Simulation summary

At the GW (G0W0@PBEsol) level, AuAlSe<sub>2</sub> (Pmn2<sub>1</sub>, No. 31) shows a calculated minimum vertical band gap of 0.917 eV. At the DFT (PBEsol) level, Y5InN6 (C2/m) shows a V/N of 14.0 Å^3/atom. At the DFT (PBEsol) level, GeBiSbS<sub>4</sub> (I-4m2, No. 119) (under 6 GPa pressure) shows a V/N of 21.3 Å^3/atom. According to PET-MAD-S 1.6 (machine-learned potential), Ge<sub>7</sub>C (P3m1, No. 156) has an elastic tensor component C<sub>44</sub> of 40.71 GPa. According to HSE06@PBE, CdSn<sub>3</sub>O<sub>4</sub> (P4mm, No. 99) has a calculated E<sub>g</sub> of 0.84 eV. At the DFT (PBEsol) level, GeFe2O4 (Fd-3m) shows a unit-cell parameter a of 8.342 Å, a calculated density of 5.682 g/cm^3, a mean NN distance of 1.875 Å, a smallest first-neighbour distance of germanium of 1.786 Å and a longest Ge bond length in the first coordination shell of 1.786 Å. Experiment gives it a = 8.411 Å (spinel) and a density of 5.51 g/cm³ (brunogeierite, calculated from X-ray cell). According to DFT (PBEsol), GeSi<sub>2</sub>N<sub>4</sub> (Pm, No. 6) (-1.6% [001] uniaxial strain) has a V/N of 11.0 Å^3/atom. According to MACE-MPA-0+D3(BJ) (machine-learned potential), Hf<sub>4</sub>S<sub>7</sub>Se (P3m1, No. 156) has a bulk modulus K of 43 GPa. According to MACE-MPA-0 (machine-learned potential), YBiAl<sub>2</sub>O<sub>6</sub> (R32, No. 155) has a min. optical phonon freq. at Γ (imag. as negative) of -95.96 cm⁻¹. According to DFT (PBE), CoNiSi (F-43m) has a V/N of 12.9 Å^3/atom. According to PET-OMat-S (machine-learned potential), GeSiO<sub>4</sub> (Cmmm, No. 65) (under 3 GPa pressure) has a V/N of 8.8 Å^3/atom. At the MACE-MPA-0 (machine-learned potential) level, NbVN<sub>2</sub> (Cm, No. 8) shows a bulk modulus K of 316 GPa. At the SevenNet-l3i5 (machine-learned potential) level, rhombohedral Al2GaInO6 (R3, no. 146) (+0.8% strain applied along the [0001] axis) shows an elastic strain energy of 0.545 meV/atom and a uniaxial stress σ (positive in tension) of 2.167 GPa. At the DFT (PBEsol) level, Na<sub>2</sub>PtZn (P4/mmm, No. 123) shows a calculated E<sub>g</sub> of 0.00 eV. According to r²SCAN+D3(BJ), Zn<sub>2</sub>PF (P-6m2, No. 187) has an E<sub>form</sub> of -1.00 eV per atom. According to PBE0, rock-salt PbTe (Fm-3m) has a calculated E<sub>g</sub> of 1.64 eV. In experiments on it, the band gap is 0.32 eV (direct). According to SevenNet-l3i5 (machine-learned potential), BaCaF<sub>2</sub>I<sub>2</sub> (R3m, No. 160) has a V/N of 31.1 Å^3/atom. At the hybrid DFT (HSE06) level, In<sub>2</sub>AsSb (P-4m2, No. 115) shows a calculated E<sub>g</sub> of 0.23 eV. As measured, InAs0.50Sb0.50 (alloy, zinc blende, F-43m) has a band gap of 0.11 eV (film, 5 K, magneto-infrared transmission). At the DFT (PBE) level, TaWC2 (P-6m2) shows an E<sub>form</sub> of -0.17 eV per atom. According to SevenNet-0 (machine-learned potential), YScN<sub>2</sub> (C2/m, No. 12) (+1.6% [100] uniaxial strain) (remark: without LO-TO splitting) has an ω<sub>max</sub>(Γ) of 611 cm⁻¹. According to SevenNet-0 (machine-learned potential), MgAg<sub>2</sub>SiTe<sub>4</sub> (Aem2, No. 39) has an isotropic shear modulus μ (Hill approximation) of 7.84 GPa, a Young's modulus E in the Hill approximation of 21.87 GPa, a highest Γ-point phonon frequency of the simulation cell of 337.8 cm⁻¹ and a total energy with respect to the I-4-ordered phase of 55.22 meV/atom. At the DFT (LDA) level, WReS<sub>2</sub>Te<sub>2</sub> (Pmn2<sub>1</sub>, No. 31) shows a N(E) within ~0.4 eV of E<sub>F</sub> of 0.306 states/eV per atom. According to PET-OMat-S (machine-learned potential), Pb<sub>2</sub>MgMoO<sub>6</sub> (I4/m, No. 87) (-2% (001) biaxial strain) has an elastic strain energy of 5.779 meV/atom and a direction-averaged in-plane stress σ<sub>ip</sub> (positive for tension) of -3.638 GPa. At the MEAM (force field) level, FeCoMnNi (Pmmm, No. 47) (-2% [100] uniaxial strain) shows a V/N of 11.5 Å^3/atom.